Computed values

- monoclinic Ga₆Al₂In₄As₃Sb₉ (Cm): r²SCAN volume per atom 29.3 A^3/atom
- monoclinic MgAlSi₄ (P2/m): r²SCAN volume per atom 18.2 A^3/atom
- GaAl2Sb3 (Imm2): PET-OMAD-S (machine-learned potential) volume per atom 28.9 A^3/atom
- monoclinic NaY₂ScS₄ (C2/m): GGA-PBE volume per atom 20.5 A^3/atom
- orthorhombic Nb₂O₅ (Cmcm): SevenNet-0 (machine-learned potential) volume per atom 15.0 A^3/atom [experimental value: Nb2O5 (C2/c): volume = 11.91 Å³/atom (diffraction)]
- orthorhombic CaZn₃O₄ (Amm2): rigid-ion Morse (force field) volume per atom 13.8 A^3/atom
- tetragonal WGeSi (I4mm): optB88-vdW volume per atom 14.8 A^3/atom
- trigonal W₂Mo (P-3m1): GGA-PBEsol volume per atom 15.6 A^3/atom